DFT results

crystal; space group; system; theory; result; measured
CsCuO; #63; -; GGA-PBE; volume 27.4 Å³/atom; volume 25.60 Å³/atom (diffraction)
Ho₃Hg; #62; -; GGA-PBE; formation energy -0.22 eV/atom; -
FeSiN₂; #33; -; r²SCAN; "density 4.49 g/cm³; energy above competing phases 72 meV/atom; cohesive energy 5.45 eV/atom"; -
NiScAsO₆; #149; element: Li; r2SCAN+U; "mean binding energy of Li in the voids 3.08 eV per atom; mean voltage on filling with Li 3.08 V; swelling on filling with Li 4.7 %; Li atoms taken up per formula unit 1; energy above rivals once filled with Li 131 meV per atom"; -
RbPbBr3; R-3; -; a learned potential, harmonic, on a structure that the potential relaxed and DFT didn't; "lowest optical phonon at Γ (negative if imaginary) by a learned potential 29 cm⁻¹; highest phonon at Γ without the LO shift by a learned potential 131 cm⁻¹; lowest phonon among the waves that double the cell (negative if imaginary) by a learned potential -10 cm⁻¹; most imaginary phonon (negative, or 0 if there is none) by a learned potential -10 cm⁻¹; top of the phonon spectrum by a learned potential 150 cm⁻¹"; -
AgPbI₃; #11; -; r2SCAN+rVV10; bulk modulus 13 GPa; -
CdAl₂S₄; #160; -; GGA-PBE; volume 20.1 Å³/atom; CdAl2S4 (I-4): volume 22.82 Å³/atom (diffraction)
CaB₄O₇; #62; -; an optimally tuned hybrid (PBE-based); "calculated excess of the least direct gap over the band gap, by the optimally tuned hybrid 0.28 eV; tuned share of exact exchange at short range 36.0 %; spread of the Wannier function that it's tuned on 0.82 Å²"; -
Tl₂FeO₅; #15; -; r2SCAN+U; "density 9.03 g/cm³; energy above competing phases 113 meV/atom"; -
Tl2VI4; Pbam; -; GGA-PBE; "largest atomic moment 2.63 μB; magnetisation 0.12 T; lead of parallel spins over the best other order 0.0 meV per magnetic atom"; -
KCd4Bi3; R-3m; -; r²SCAN; bulk modulus 26 GPa; -
K2AgAuCl6; P21/c; -; r2SCAN+rVV10; volume 26.4 Å³/atom; -
LiGaSi2N4; P21; -; HSE; "calculated least direct gap 5.48 eV; density 3.96 g/cm³; energy above competing phases 22 meV/atom"; -
Ir₃SbS₇; #146; -; r2SCAN+rVV10; volume 17.8 Å³/atom; -
C₂N₂S₂; #5; -; r2SCAN+D4; formation energy 0.56 eV/atom; -
CsKTl₂F₆; #225; -; r²SCAN; formation energy -2.32 eV/atom; -